Computed values

Q: What does DFT-PBE give for hcp Mg [P63/mmc] (+4.5% biaxial strain in the (10-10) plane, other dimensions held) (remark: without LO-TO splitting)?
A: The highest optical phonon frequency at Γ is 215 1/cm.
In the lab, unstrained Mg (hcp, P63/mmc) shows a highest zone-centre phonon of 7.23 THz (290 K, Γ3+ mode, from force-constant fit to measured phonon data).

Task: estimate the DFT (LDA) result for Al2TaZr [P4/mmm, no. 123] (remark: without LO-TO splitting).
Answer: highest optical phonon frequency at Γ 317 1/cm

Task: estimate the DFT-PBEsol result for cubic perovskite Rh3YB (remark: without LO-TO splitting).
Answer: highest optical phonon frequency at Γ 548 1/cm

Task: estimate the DFT-PBEsol result for vacancy-ordered double perovskite SnCs2Cl6 [Fm-3m, no. 225] (remark: without LO-TO splitting).
Answer: highest optical phonon frequency at Γ 293 1/cm
In the lab, it shows a highest zone-centre phonon of 308 cm⁻¹ (vacancy-ordered double perovskite, powder, Raman spectroscopy).

Q: What does DFT (r2SCAN) give for rock-salt ZrP (remark: without LO-TO splitting)?
A: The highest optical phonon frequency at Γ is 313 1/cm.

Task: estimate the DFT-PBEsol result for CaAl2Si2-type BaCd2As2 [P-3m1] (remark: without LO-TO splitting).
Answer: highest optical phonon frequency at Γ 165 1/cm

Q: What does DFT-PBEsol give for B2 ZnY [Pm-3m, no. 221] (+3% [001] uniaxial strain, lateral dimensions fixed) (remark: without LO-TO splitting)?
A: The highest optical phonon frequency at Γ is 140 1/cm.

Q: What does DFT-PBEsol give for inverse perovskite BaLiF3 (uniaxial strain ∥ [001]: +1%) (remark: without LO-TO splitting)?
A: The highest optical phonon frequency at Γ is 402 1/cm.

Task: estimate the DFT-PBEsol result for Al3InSb4 [R3m, no. 160] (remark: without LO-TO splitting).
Answer: highest optical phonon frequency at Γ 321 1/cm

Q: What does SevenNet-0 (machine-learned potential) give for B2 CuPd [Pm-3m, no. 221] (+2.4% (001) biaxial strain) (remark: without LO-TO splitting)?
A: The highest optical phonon frequency at Γ is 193 1/cm.

Q: What does DFT-PBEsol give for W3Nb [Pm-3m, no. 221] (remark: without LO-TO splitting)?
A: The highest optical phonon frequency at Γ is 228 1/cm.

Q: What does DFT-PBEsol give for infinite-layer CuCaO2 (P = 5 GPa) (remark: without LO-TO splitting)?
A: The highest optical phonon frequency at Γ is 632 1/cm.
In experiments on CuCaO2 (infinite-layer, P4/mmm), the highest zone-centre phonon is 573 cm⁻¹ (film, 300 K, infrared reflectivity).

Q: What does PET-OMAD-S (machine-learned potential) give for Al3NiRhRu [P4mm, no. 99] (remark: without LO-TO splitting)?
A: The highest optical phonon frequency at Γ is 375 1/cm.

Q: What does PET-OMAD-S (machine-learned potential) give for SiGe [R-3m, no. 166] (remark: without LO-TO splitting)?
A: The highest optical phonon frequency at Γ is 479 1/cm.
As measured, Si0.5Ge0.5 (diamond-type random alloy, Fd-3m) has a highest zone-centre phonon of 490 cm⁻¹ (film, 300 K, Raman scattering).

Task: estimate the PET-OMat-S (machine-learned potential) result for PbZnS2 [P63mc] (remark: without LO-TO splitting).
Answer: highest optical phonon frequency at Γ 304 1/cm

Task: estimate the DFT-PBEsol result for Mg2SiO4 [Fd-3m] (+1.6% biaxial strain in the (001) plane) (remark: without LO-TO splitting).
Answer: highest optical phonon frequency at Γ 793 1/cm
Measurements on unstrained Mg2SiO4 (Fd-3m) find a highest zone-centre phonon of 834 cm⁻¹ (Raman).

Task: estimate the DFT-PBEsol result for VNbCN [P3m1, no. 156] (remark: without LO-TO splitting).
Answer: highest optical phonon frequency at Γ 701 1/cm

Q: What does DFT-PBEsol give for Si2N2O [Cmc21, no. 36] (uniaxial strain ∥ [010]: +3%) (remark: without LO-TO splitting)?
A: The highest optical phonon frequency at Γ is 1066 1/cm.

Task: estimate the DFT-PBEsol result for O3-CoNaO2 (P = 2.5 GPa) (remark: without LO-TO splitting).
Answer: highest optical phonon frequency at Γ 586 1/cm
Measurements on CoNaO2 (R-3m) at ambient pressure find a highest zone-centre phonon of 586 cm⁻¹ (powder, Raman scattering).

Task: estimate the DFT-PBEsol result for Ag2InSn [P4/mmm] (remark: without LO-TO splitting).
Answer: highest optical phonon frequency at Γ 139 1/cm

Task: estimate the MEAM (force field) result for TiN (uniaxial strain ∥ [110]: -3.6%) (remark: without LO-TO splitting).
Answer: highest optical phonon frequency at Γ 582 1/cm

Task: estimate the EAM (force field) result for AgPt [R-3m, no. 166] (at the lattice parameters of PtCu) (remark: without LO-TO splitting).
Answer: highest optical phonon frequency at Γ 273 1/cm

Task: estimate the DFT-PBE result for rock-salt CaSe (P = 4 GPa) (remark: without LO-TO splitting).
Answer: highest optical phonon frequency at Γ 200 1/cm
In the lab, CaSe (Fm-3m) at ambient pressure shows a highest zone-centre phonon of 168 cm⁻¹ (single crystal, infrared reflection).

Task: estimate the DFT-PBEsol result for InPS4 [I-4] (remark: without LO-TO splitting).
Answer: highest optical phonon frequency at Γ 540 1/cm